Simulation summary

* rhombohedral O12 Pu6 U1 in R-3: r2SCAN meta-GGA average volume per atom 15 Å³ per atom
* alpha'-Sr2SiO4 in Pnma: r2SCAN meta-GGA average volume per atom 14 Å³ per atom
* rhombohedral Bi1 Cr8 F48 Mo7 in R-3: r2SCAN+U average volume per atom 13 Å³ per atom
* orthorhombic Ag1 In1 S5 Zn3 in C2221: r2SCAN+rVV10 average volume per atom 21 Å³ per atom
* orthorhombic B2 Fe1 in Pnma: r2SCANh average volume per atom 7 Å³ per atom [measured: B2 Fe1 (P6/mmm): volume 8.12 Å³/atom (diffraction)]
* tetragonal Cs3 I7 In2 in I4/mmm: r2SCAN+rVV10 average volume per atom 47 Å³ per atom
* Ti4SnN2 in Cmcm: r2SCAN meta-GGA average volume per atom 13 Å³ per atom
* Nb5B6 in Cmmm: r2SCAN+rVV10 average volume per atom 11 Å³ per atom
* monoclinic As2 H4 N1 O7 Sc1 in P21/c: HSE06 hybrid DFT average volume per atom 12 Å³ per atom [measured: volume 11.69 Å³/atom (293 K, diffraction)]
* tetragonal Gd5 Pt2 Sb1 in I4/mcm: r2SCAN meta-GGA average volume per atom 27 Å³ per atom
* triclinic Li1 Mo1 S2 in P-1: r2SCAN+rVV10 average volume per atom 15 Å³ per atom [measured: volume 15.02 Å³/atom (diffraction)]
* rock-salt HfN in Fm-3m: r2SCAN meta-GGA average volume per atom 12 Å³ per atom [measured: volume 11.53 Å³/atom (diffraction)]
* tetragonal Er2 Fe1 Ga8 in P4/mmm: r2SCAN meta-GGA average volume per atom 18 Å³ per atom
* trigonal Te: r2SCAN+rVV10 average volume per atom 34 Å³ per atom [measured: volume 34.00 Å³/atom (diffraction)]
* tetragonal Ag1 Ga1 Hg2 Se4 in I-42m: HSE06+D3 average volume per atom 26 Å³ per atom
* Y2Ni5B4 in C2/m: r2SCAN meta-GGA average volume per atom 12 Å³ per atom
* tetragonal Ge1 Sc1 Se1 in P4/nmm: r2SCAN+rVV10 average volume per atom 19 Å³ per atom
* LaIr3Al2 in P6/mmm: r2SCAN meta-GGA average volume per atom 18 Å³ per atom
* trigonal Cd7 Mg1 O8 in P3m1: HSE06 hybrid DFT average volume per atom 16 Å³ per atom
* Th2Co17 in R-3m: r2SCAN meta-GGA average volume per atom 13 Å³ per atom
* Rb5GdMo4O16 in P2/m: r2SCAN+U average volume per atom 18 Å³ per atom
* TaPt6Zn in P4/mmm: r2SCAN meta-GGA average volume per atom 15 Å³ per atom
* tetragonal Bi1 F1 S2 Sr1 in P4/nmm: r2SCAN+rVV10 average volume per atom 23 Å³ per atom [measured: volume 22.98 Å³/atom (300 K, diffraction)]
* orthorhombic Ag1 Ca1 Sr2 in Pnma: r2SCAN meta-GGA average volume per atom 40 Å³ per atom